DFT results

WSe3Br6 (space group R-3, no. 148)
functional: r²SCAN+rVV10
ΔHf: -0.35 eV atom⁻¹

YGaTeO6 (space group P-31c, no. 163)
functional: DFT-r2SCAN
calculated density: 5.76 g/cm^3
energy relative to competing phases: -14 meV/atom
cohesive energy of the solid: 5.17 eV atom⁻¹

Ba3Cd2O3S2 (space group R3m, no. 160)
functional: evGW0
theoretical band gap: 3.47 eV

WFe3Co2Al4 (space group R-3m)
functional: DFT-r2SCAN
ΔHf: -0.27 eV atom⁻¹

CaGeOsO5 (space group C2/c, no. 15)
functional: DFT-PBEsol
calculated density: 6.48 g/cm^3
density of states at the Fermi level: 0.14 per eV per atom

CsMgP (space group P4/nmm, no. 129)
functional: DFT-PBE
volume per atom: 30.5 Å3/atom

(POBr3)2(Br2) (space group P-1, no. 2)
functional: r²SCAN+D4
theoretical minimum vertical gap between the valence and conduction bands: 2.73 eV

BaAl2Se2S2 (space group Cccm, no. 66)
functional: DFT-HSE06
theoretical minimum vertical gap between the valence and conduction bands: 4.39 eV
calculated density: 3.54 g/cm^3
energy relative to competing phases: 9 meV/atom

Mg2FeOsO6 (space group R3, no. 146)
functional: r²SCAN+U
total magnetic moment per atom: 0.20 μB/atom

Ni2TaTe3 (space group P21/m, no. 11)
functional: r²SCAN+rVV10
εd of occupied Ni states: -1.95 eV

Li2NiFe2O5 (space group C2/c)
functional: r²SCAN+U
maximum local magnetic moment: 3.95 Bohr magnetons
μ_0M_s: 0.00 T
lowest energy among non-FM spin configurations, referenced to FM: -133 meV per magnetic atom

K2LiInF6 (space group Fm-3m)
functional: PBE0
volume per atom: 14.2 Å3/atom

famatinite-type Cu3AsSe4
functional: DFT-r2SCAN
volume per atom: 21.4 Å3/atom

DyRhTe (space group F-43m, no. 216)
functional: DFT-r2SCAN
remark: 4f moments left out
total magnetic moment per atom: 0.00 μB/atom

silicane (SiH) (space group P-3m1)
functional: DFT-r2SCAN
calculated density: 1.39 g/cm^3
cohesive energy of the solid: 3.47 eV atom⁻¹

ZrBeB (space group P-6m2, no. 187), no spin
functional: DFT-r2SCAN
K0: 175 GPa

CsKTe3 (space group Cmc21, no. 36)
functional: r²SCAN+rVV10
ΔHf: -0.86 eV atom⁻¹

Co3InPbSn (space group P6/mmm)
functional: DFT-r2SCAN
theoretical band gap: 0.00 eV

LiBO2 (space group P21/c)
functional: the RPA on the volume (on PBEsol's orbitals)
RPA equilibrium volume: 9.27 Å3/atom
observed: volume = 9.26 Å³/atom (diffraction)

Cs2SeF6 (space group Fm-3m, no. 225)
functional: DFT-HSE06
theoretical minimum vertical gap between the valence and conduction bands: 5.81 eV

Na2PtS3 (space group C2/m, no. 12)
functional: DFT-HSE06
theoretical minimum vertical gap between the valence and conduction bands: 2.33 eV
calculated density: 4.88 g/cm^3
energy relative to competing phases: 29 meV/atom

RbScO2 (space group R-3m, no. 166)
functional: DFT-r2SCAN
calculated density: 4.60 g/cm^3
energy relative to competing phases: -24 meV/atom
cohesive energy of the solid: 5.55 eV atom⁻¹

Lu2TaC2 (space group P-3m1, no. 164)
functional: r²SCAN+rVV10
calculated density: 11.84 g/cm^3
cohesive energy of the solid: 7.27 eV atom⁻¹
density of states at the Fermi level: 0.299 per eV per atom

Tl3Bi2Mn2Cl13 (space group Cm, no. 8)
functional: DFT-r2SCAN
theoretical band gap: 2.10 eV

Fe3AuB2 (space group P6/mmm, no. 191)
functional: DFT-r2SCAN
maximum local magnetic moment: 2.04 Bohr magnetons
μ_0M_s: 0.00 T
abs((N_↑ − N_↓)/(N_↑ + N_↓)) at EF: 0.0 %
lowest energy among non-FM spin configurations, referenced to FM: -6 meV per magnetic atom

Mg3SiO4F2 (space group Pnma, no. 62)
functional: DFT-r2SCAN
ΔHf: -3.32 eV atom⁻¹

ScMgRuRh (space group F-43m)
functional: DFT-PBE
calculated density: 7.12 g/cm^3
energy relative to competing phases: 111 meV/atom
cohesive energy of the solid: 4.98 eV atom⁻¹
density of states at the Fermi level: 0.66 per eV per atom

Mg2ZnN2 (space group P3m1, no. 156)
functional: DFT-HSE06
volume per atom: 11.3 Å3/atom

Re6OsPd (space group P-6m2, no. 187)
functional: DFT-r2SCAN
volume per atom: 14.5 Å3/atom

Sb2Te (space group Cmcm)
functional: r²SCAN+D4
theoretical band gap: 0.00 eV

IO2 (space group P21/c)
functional: diffusion Monte Carlo on cohesion (with LDA's fixed nodes, against r²SCAN)
change in cohesive energy on going from DFT to diffusion QMC: -0.23 eV atom⁻¹

Li2(N3)Cl (space group Pmc21, no. 26)
functional: DFT-PBE
calculated density: 1.27 g/cm^3
energy relative to competing phases: 24 meV/atom
cohesive energy of the solid: 4.10 eV atom⁻¹